Simulation summary

Cu2InGaO4 in Pnnm by DFT-r2SCAN -> atomic volume 12.2 Å³/atom
tetragonal YC2 in I4/mmm by HISS -> calculated E_gap 0.00 eV [observed: band gap = 0 eV (a metal, no gap)]
IrMo2Si3 in P4/mmm, (110) in-plane biaxial strain of +3%, no out-of-plane cell relaxation by vdW-DF-cx -> calculated E_gap 0.00 eV
TaAlO4 in F-43m, lattice parameters set to GaTaO4 values by DFT-HSE06 -> calculated direct gap Eg,dir 6.364 eV
Mg2CdSe3 in Immm by DFT-PBEsol -> lowest zone-center optical phonon frequency (negative if imaginary) 70.85 1/cm
Al2In2NSb3 in R3m by DFT-HSE06 -> electronic DOS in a window of about ±0.2 eV centered on the Fermi energy 0.114 states/eV per atom
W2Ge in P-3m1 by SevenNet-0 (machine-learned potential) -> atomic volume 15.9 Å³/atom
AgCa2As in Fm-3m by PBEsol+D3 -> lowest zone-center optical phonon frequency (negative if imaginary) 87.92 1/cm
Pd2Co3Fe in P2/m by optB86b-vdW -> electronic DOS in a window of about ±0.2 eV centered on the Fermi energy 1.043 states/eV per atom, spin polarization near EF -71.71 %, maximum local spin moment 2.660 μB
ZnSrO2 in Cmcm by rigid-ion Morse (force field) (remark: doubtful: the cell is unstable against strain in DFT) -> shear modulus (VRH average) 30.76 GPa, modulus of elasticity (Hill average) 83.50 GPa, Voigt-Reuss-Hill Poisson ratio ν_VRH 0.357, polycrystalline P-wave velocity 5.015 km/s, transverse wave speed cT in a polycrystalline solid 2.364 km/s, θD^el 329.0 K
half-Heusler PtHfGe, +3.6% strain applied along the [001] axis by DFT-r2SCAN -> atomic volume 19.5 Å³/atom
NaKAsH in P3m1 by DFT-PBEsol -> lowest zone-center optical phonon frequency (negative if imaginary) 60.42 1/cm
NiAgYGe2 in I-4m2 by DFT-r2SCAN -> ρλ along the c-axis 9.619 10⁻¹⁶ Ω m²
MgLuNO in P4/mmm by optB86b-vdW -> atomic volume 11.9 Å³/atom
NiMgO2 in I41/amd, +2% (001) biaxial strain by AM05+SOC (remark: not the ground state) -> total magnetic moment per atom 0.40 μB per atom
CdRbClBr2 in P21/m by DFT-r2SCAN -> atomic volume 32.6 Å³/atom